DFT results

## Zn<sub>3</sub>Sn<sub>2</sub>O<sub>7</sub> in Cmc2<sub>1</sub>, No. 36
r²SCAN's bands fitted to HSE06's (with spin-orbit coupling) results
HSE06+SOC band gap of the bands used: 2.99 eV

## Mn<sub>2</sub>GaC MAX phase
r²SCAN results
maximum on-site magnetic moment: 2.38 μ_B
μ<sub>0M</sub>: 0.00 T
magnitude of the spin polarisation of the Fermi-level density of states: 0.00 %
FM stabilisation energy against the most favourable competing order: -21.3 meV per magnetic atom
lab value: Mn2GaC (P63/mmc): ordered moment 1.51 μB (film, 150 nm, for Mn, 300 K, neutron diffraction)

## RbMgSbO4·6H2O in Pmn21
r²SCAN+rVV10 results
calculated energy band gap: 4.07 eV

## ZnAlON in P3m1, No. 156
r²SCAN, harmonic results
lowest zone-center optical phonon frequency from r2SCAN (imaginary modes shown as negative): 154 cm^-1
highest Γ-point phonon frequency without LO-TO splitting (r2SCAN): 678 cm^-1
lowest cell-doubling phonon frequency (r2SCAN, negative if imaginary): 89 cm^-1
r²SCAN minimum phonon frequency (negative if imaginary, otherwise set to 0): 0 cm^-1
maximum phonon frequency (r2SCAN): 829 cm^-1
mean phonon wavenumber at the r²SCAN level: 428 cm^-1

## ZrSn(BO<sub>3</sub>)<sub>2</sub> in R-3, No. 148
rev-vdW-DF2 results
average volume per atom: 12.2 A^3/atom

## Cs2Li2TiO4 in P-1, (010) surface
r²SCAN results
surface energy γ: 0.38 J m⁻²

## CuBe<sub>2</sub>GaTe<sub>4</sub> in I-4, No. 82
r²SCAN+rVV10 results
shear modulus: 35 GPa
Young's modulus E: 88 GPa

## hexagonal gadolinium indate
r²SCAN results
remark: the magnetic order is undecided
maximum on-site magnetic moment: 6.87 μ_B
μ<sub>0M</sub>: 0.38 T
FM stabilisation energy against the most favourable competing order: -3 meV per magnetic atom

## ordered In<sub>0.875</sub>Al<sub>0.125</sub>Sb in F-43m, No. 216
r²SCAN+rVV10 results
net magnetization: 0.00 μB per atom

## lithium iodide (LiI) in P6<sub>3</sub>mc, No. 186, (10-10) face
r²SCAN+rVV10 results
surface energy γ: 0.21 J m⁻²

## Tm<sub>4</sub>B<sub>3</sub>C<sub>4</sub> in P-1, No. 2
r²SCAN results
E<sub>p</sub>,mid/E<sub>p</sub>,max of the three principal plasma energies: 0.90
solar absorptivity of a planar surface: 61 %
visible light transmission (VLT) at 10 nm film thickness: 47 %
plasmonic quality factor −ε<sub>1</sub>/ε<sub>2</sub> at 633 nm: 0.00
reflectivity R(λ = 633 nm): 31 %
reflectance difference between polarizations at 633 nm: 18 points

## Ba2ZnN2 in I4/mmm
HSE06 results
calculated energy band gap: 1.34 eV

## LaAgOTe in P4/nmm, No. 129
r²SCAN's bands fitted to HSE06's (with spin-orbit coupling) results
HSE06+SOC band gap of the bands used: 2.14 eV

## tetragonal tungsten disilicide
r²SCAN, for the best-conducting or the mean polarisation results
photon energy at which the imaginary part of the interband dielectric function reaches 1 (highest-conductivity polarization or polarization average): 1.04 eV
energy of the first plasmon for the polarisation of highest conductivity or averaged over polarisations: 0.57 eV

## strontium gallate (SrGa<sub>2</sub>O<sub>4</sub>) in Pnma, No. 62
r²SCAN results
density: 6.28 g/cm³
energy relative to competing phases: 101 meV atom⁻¹
cohesive energy of the solid: 5.05 eV per atom

## Ba<sub>6</sub>ZrO<sub>8</sub> in Fm-3m, No. 225
HSE06 results
BTE-calculated a-axis lattice thermal conductivity κ<sub>L</sub> at T = 300 K at the HSE06 level: 1.67 W/(m K)
κ<sub>lat</sub> along the b axis at 300 K from the phonon Boltzmann equation in HSE06: 1.67 W/(m K)
κ<sub>L</sub> along c at 300 K (HSE06, phonon BTE): 1.67 W/(m K)
κ-weighted median phonon MFP (HSE06, BTE, 300 K): 5.0 nm
κ<sub>L</sub>,avg (300 K, isotopically pure, BTE, HSE06): 1.68 W/(m K)
four-phonon scattering fraction for heat-carrying phonons at 300 K (BTE, HSE06): 16.1 %

## Mn5Si3-type Zr<sub>5</sub>Si<sub>3</sub>
r²SCAN results
average volume per atom: 19.3 A^3/atom
lab value: volume 18.71 Å³/atom (diffraction)

## Mg2Cd3TeS4 in I-4m2
r²SCAN results
shear modulus: 17 GPa
Young's modulus E: 46 GPa

## FeCo<sub>6</sub> in R-3, No. 148
Meep, on r²SCAN results
extinction ratio of the wire-grid polariser at a wavelength of 248 nm: 18.1 dB
wire-grid transmission for the passed polarisation at 248 nm: 47 %

## LiRu<sub>2</sub>Si (110) in Fm-3m, No. 225
r²SCAN results
surface energy γ: 1.94 J m⁻²

## SrAlGeF in P3m1, No. 156
r²SCAN results
density: 4.14 g/cm³
energy relative to competing phases: 124 meV atom⁻¹
cohesive energy of the solid: 4.31 eV per atom

## ScTe<sub>5</sub> in Cmcm, No. 63
r²SCAN+rVV10 results
r2SCAN BTE mean free path Λ<sub>50</sub> at 50% thermal conductivity accumulation at 300 K: 12.0 nm
four-phonon (4ph) share of scattering among the phonons responsible for heat transport at 300 K from the Peierls–Boltzmann equation in r2SCAN: 12.6 %

## silicon monotelluride (SiTe) in Pnma, No. 62
r²SCAN+D4 results
bulk modulus: 22 GPa

## tetradymite (Bi2Te2S) in R-3m, temperature: 600, bands: hse06, doping: 19
Boltzmann transport in two models of scattering (r²SCAN's bands fitted to HSE06's, with spin-orbit coupling) results
two-signed Seebeck coefficient at 600 K: 0.0 uV/K